{"formula": "α-cristobalite SiO2", "sg": "P41212", "case": "at 6 GPa", "xc": "non-SCC DFTB (tight binding)", "remark": "without LO-TO splitting", "highest optical phonon frequency at Γ [cm⁻¹]": 1112, "expt.": "SiO2 (P41212) at ambient pressure: highest zone-centre phonon 1196 cm⁻¹ (powder, infrared spectroscopy)"}
{"formula": "SnSi5Ge6", "sg": "Pmm2", "case": "-1.5% uniaxial strain along [100]", "xc": "GFN1-xTB (tight binding)", "cell volume per atom [A^3/atom]": 23.6}
{"formula": "FeAsO4", "sg": "Cmcm", "xc": "PBE", "remark": "doubtful: the average over energy may be far from the value at the Fermi level itself, and can even change the other way", "DOS near E_F (about ±0.4 eV) [states/eV per atom]": 0.249, "near-E_F spin polarization [%]": -7.13}
{"formula": "In3GaN4", "sg": "P-43m", "xc": "PBEsol", "mass density [g cm⁻³]": 6.785, "⟨d_NN⟩ [Å]": 2.042, "length of lattice vector a [Å]": 4.864, "average distance from the N site to its 4 nearest neighbors [Å]": 2.109}
{"formula": "B4 magnesium sulphide", "xc": "PBEsol", "directionally averaged hole effective mass (harmonic mean) [mₑ]": 0.641}
{"formula": "L10 NiFe", "sg": "P4/mmm, No. 123", "case": "(110) in-plane biaxial strain of +2%", "xc": "LDA", "DOS near E_F (about ±0.2 eV) [states/eV per atom]": 0.804, "average Fermi velocity [10⁵ m/s]": 3.668, "near-E_F spin polarization [%]": -8.81, "largest single-site spin moment (m_max) [Bohr magnetons]": 2.307, "energy relative to the unstrained structure [meV per atom]": 6.444, "mean in-plane normal stress in the tension-positive convention [GPa]": 4.638, "expt.": "unstrained NiFe (alloy, Fm-3m): ordered moment 2.6 μB (for Fe, neutron diffuse scattering)"}
{"formula": "tantalum metal (Ta)", "sg": "Im-3m, No. 229", "case": "external pressure of 2 GPa", "xc": "PBE", "elastic stiffness coefficient c44 [GPa]": 80.17, "Poisson's ratio ν_H in the Hill approximation": 0.345, "longitudinal acoustic velocity (polycrystalline average) [km s⁻¹]": 4.246, "S-wave velocity of the polycrystalline material [km s⁻¹]": 2.064, "θ_D^el [K]": 262.8, "expt.": "Ta (Im-3m) at ambient pressure: C44 81.82 GPa (single crystal, 300 K), longitudinal speed of sound 4240 m/s (293 K), Debye temperature 240 K (calorimetric, limit at 0 K); Ta (bcc, Im-3m) at ambient pressure: Poisson's ratio 0.35 (soft annealed); Ta (cubic, Im-3m) at ambient pressure: transverse speed of sound 2.066 km/s (0 K)"}
{"formula": "Mo2Se3Te", "sg": "P3m1, No. 156", "case": "uniaxial [0001] strain of -0.75%", "xc": "GW (G0W0@PBE)", "computed minimum direct band gap [eV]": 1.435, "expt.": "Mo2Se3Te (alloy, P63/mmc): optical gap 1.42 eV (1 layer, photoluminescence peak)"}
{"formula": "GaAlPSb", "sg": "R3m, No. 160", "case": "(10-10) in-plane biaxial strain of -1.5%", "xc": "PET-OMat-S (machine-learned potential)", "energy relative to the unstrained structure [meV per atom]": 4.583, "mean in-plane normal stress in the tension-positive convention [GPa]": -1.948}
{"formula": "yttrium thiophosphate (YPS4)", "sg": "I-4, No. 82", "xc": "PBE", "remark": "doubtful: the cell is unstable against strain in DFT", "elastic stiffness coefficient c11 [GPa]": 41.88, "elastic stiffness coefficient c12 [GPa]": 11.19, "elastic stiffness coefficient c13 [GPa]": 10.15, "elastic stiffness coefficient c33 [GPa]": 17.49, "elastic stiffness coefficient c44 [GPa]": 6.84}
{"formula": "BaPbHf2O6", "sg": "Pmm2, No. 25", "case": "uniaxial [001] strain of +0.8%", "xc": "PBE", "cell volume per atom [A^3/atom]": 14.8}
{"formula": "Ga2AlAs3", "sg": "P3m1, No. 156", "case": "(10-10) in-plane biaxial strain of -2.4%", "xc": "PET-OMAD-S (machine-learned potential)", "remark": "without LO-TO splitting", "highest optical phonon frequency at Γ [cm⁻¹]": 374}